Formula, Space group, System, Functional, Remark, Result, measured
B2 NiAl, -, "point defect Ir_Al, substituted fraction x = 1/16", r2SCAN, -, mean density of states in a window of roughly ±0.4 eV centred on E_F 0.430 states/eV per atom, -
CoNi₃Mn₄, Im-3m, -, AM05, -, mean density of states in a window of roughly ±0.4 eV centred on E_F 0.672 states/eV per atom; spin polarization P close to the Fermi level -5.36 %; largest local spin magnetic moment μ_spin 3.318 μ_B, -
ZnRu₇Si₈, I4/mmm, small pair separation, PBEsol, -, mean density of states in a window of roughly ±0.4 eV centred on E_F 0.272 states/eV per atom, -
Ba2PtPdGa6, R-3m, "Hg substituting for Ga, 1 in 18", HISS, -, mean density of states in a window of roughly ±0.4 eV centred on E_F 0.215 states/eV per atom, -
MgPt₂Al, P4/mmm, "point defect V_Al⁰, 32-atom host supercell", PBEsol, -, mean density of states in a window of roughly ±0.4 eV centred on E_F 0.220 states/eV per atom, -
Ba₂GaTe₄, P2₁/m, "point defect V_Te⁰ (site 3 of 3), 28-atom host supercell", r2SCAN, doubtful, mean density of states in a window of roughly ±0.4 eV centred on E_F 0.009 states/eV per atom, -
Zr₄CuGa, I422, -, r2SCAN, -, mean density of states in a window of roughly ±0.4 eV centred on E_F 0.986 states/eV per atom, -
SrIn₈, I4/mmm, "point defect V_In⁰ (next to 11 In and 1 Sr), 27-atom host supercell", HSE06, -, mean density of states in a window of roughly ±0.4 eV centred on E_F 0.382 states/eV per atom, -
cubic PdSe₂, -, -, r2SCAN+SOC, -, mean density of states in a window of roughly ±0.4 eV centred on E_F 0.545 states/eV per atom, -
Nb₄B₂SnAs, P-6m2, "point defect Ta_Nb (site 1 of 2), substituted fraction x = 1/16", HSEsol, -, mean density of states in a window of roughly ±0.4 eV centred on E_F 0.275 states/eV per atom, -
RuBiPb, Fdd2, -, optB88-vdW, -, mean density of states in a window of roughly ±0.4 eV centred on E_F 0.740 states/eV per atom, -
Au2Cu3InSn6, Cm, "neutral Au-on-Cu antisite (next to 1 Cu, 1 In and 6 Sn), 36-atom cell", r2SCAN, -, mean density of states in a window of roughly ±0.4 eV centred on E_F 0.335 states/eV per atom, -
La₄YCu₅, P4/mmm, -, LDA, -, mean density of states in a window of roughly ±0.4 eV centred on E_F 0.985 states/eV per atom, -
Mn3Pt, Pm-3m, -, LDA, -, mean density of states in a window of roughly ±0.4 eV centred on E_F 1.483 states/eV per atom; spin polarization P close to the Fermi level 1.85 %; largest local spin magnetic moment μ_spin 0.135 μ_B, "ordered moment 3 μB (for Mn, give or take 0.3, at 77 K, by neutron diffraction, on a powder)"
Ba₂ScPd₄Sn₃, P-4m2, "point defect Pd_Sn⁰ (5-fold site), 30-atom host supercell", HSEsol, -, mean density of states in a window of roughly ±0.4 eV centred on E_F 0.510 states/eV per atom, -
Ta₃W₂N₅, P-6m2, "point defect V_N⁰ (site 3 of 3), 40-atom host supercell", r2SCAN+SOC, -, mean density of states in a window of roughly ±0.4 eV centred on E_F 0.365 states/eV per atom, -